hexagonal HoMnO3 (No. 185) | BEEF-vdW (remark: 4f moments left out) | spin moment per Mn atom: 3.14 Bohr magnetons [expt.: ordered moment = 3.1 μB (for Mn, 2 K, neutron powder diffraction)]